{"compound": "2H-VS2", "space_group": "P63/mmc", "method": "r²SCAN+rVV10+SOC", "density of states within about 0.2 eV of the Fermi energy [states/eV per atom]": 0.157, "largest on-site spin moment [μ_B]": 1.006, "maximum absolute local orbital moment [μ_B]": 0.007}
{"compound": "RbScO2", "space_group": "P6_3/mmc", "system": "pressure: 6 GPa", "method": "DFT (r2SCAN)", "remark": "without LO-TO splitting", "ω_max(Γ) [cm^-1]": 627}
{"compound": "LaYMo2N6", "space_group": "Pm", "system": "ε_[001] = -2.4%, uniaxial", "method": "DFT (r2SCAN)", "E_strained − E_unstrained [meV/atom]": 3.162, "uniaxial stress (+ tensile, − compressive) [GPa]": -2.591}
{"compound": "BaAlSnH", "space_group": "P3m1", "method": "DFT (PBEsol)", "remark": "without LO-TO splitting", "ω_max(Γ) [cm^-1]": 1263}
{"compound": "KCaSb", "space_group": "P4/nmm", "method": "rVV10", "volume [Å3/atom]": 38.6}
{"compound": "CrIr3", "space_group": "Pm-3m", "method": "hybrid DFT (HSE06)", "remark": "doubtful", "net magnetic moment μ [μ_B/atom]": 0.33}
{"compound": "AgCd2AlSe4", "space_group": "I-4", "system": "pressure: 2 GPa", "method": "DFT-LDA", "volume [Å3/atom]": 24.6}
{"compound": "Ta6NiPt3", "space_group": "Amm2", "system": "under biaxial strain of -1.5% in the (100) plane", "method": "PET-OMat-S (machine-learned potential)", "E_strained − E_unstrained [meV/atom]": 9.570, "avg. in-plane stress (+ = tension) [GPa]": -6.254}
{"compound": "BeHgS2", "space_group": "Pmc2_1", "method": "SCAN+rVV10", "E_form [eV per atom]": -0.70}
{"compound": "trigonal Se", "system": "pressure: 4 GPa", "method": "r²SCAN+D3(BJ)", "volume [Å3/atom]": 23.0, "observed": "Se (P3221) at ambient pressure: volume 27.10 Å³/atom (diffraction)"}
{"compound": "Ba2PtAu", "space_group": "Amm2", "system": "lattice parameters set to Ca2PtAu values", "method": "DFT (r2SCAN)", "remark": "without LO-TO splitting", "ω_max(Γ) [cm^-1]": 163}
{"compound": "CrNiSe2", "space_group": "P-31m", "method": "BLYP", "remark": "not the ground state", "computed band gap [eV]": 0.00}
{"compound": "CaPtPb2O6", "space_group": "Cmmm", "method": "DFT (r2SCAN)", "longest center-to-vertex distance in the Pt coordination polyhedron [Å]": 1.990}
{"compound": "LaAu4", "space_group": "I4/mmm", "method": "PET-OMAD-S (machine-learned potential)", "remark": "without LO-TO splitting", "ω_max(Γ) [cm^-1]": 170}
{"compound": "TiCoBi", "space_group": "F-43m", "method": "DFT (r2SCAN)", "C44 [GPa]": 50.43, "ν_VRH": 0.302, "longitudinal wave velocity of the polycrystalline aggregate [km/s]": 4.735, "transverse acoustic velocity vT in polycrystalline form [km/s]": 2.521, "Debye characteristic temperature from elastic data [K]": 320.5}
{"compound": "Ta2V", "space_group": "I4/mmm", "method": "DFT (PBEsol)", "C13 [GPa]": 163.5, "C33 [GPa]": 289.4, "C44 [GPa]": 55.11, "ν_VRH": 0.371, "longitudinal wave velocity of the polycrystalline aggregate [km/s]": 4.442, "transverse acoustic velocity vT in polycrystalline form [km/s]": 2.011}
{"compound": "Cd2MnI5Cl", "space_group": "Cm", "system": "-1.5% uniaxial strain along [100]", "method": "DSH", "computed band gap [eV]": 3.87}
{"compound": "MgMn4Sn", "space_group": "F-43m", "method": "OFR2", "E_form [eV per atom]": 0.24}
{"compound": "Be2SSe", "space_group": "I-42d", "system": "[100] axis strained by +1.6%, remaining dimensions unchanged", "method": "RS-DDH", "computed direct band gap [eV]": 3.909}
{"compound": "PbFCl-type SrFI", "method": "PET-MAD-S 1.6 (machine-learned potential)", "E_form [eV per atom]": -3.25}
{"compound": "ScZrBi", "space_group": "P4/nmm", "method": "N12", "E_form [eV per atom]": -0.50}
{"compound": "RbO2Cl", "space_group": "Cmcm", "system": "under biaxial strain of -0.5% in the (001) plane", "method": "r²SCAN+D4", "ε(0)": 5.4}
{"compound": "Rh2AgZn3", "space_group": "Cmmm", "method": "BEEF-vdW", "E_form [eV per atom]": -0.33}
{"compound": "Cu2IrGa", "space_group": "P4/mmm", "method": "MS-B86bl", "computed band gap [eV]": 0.00}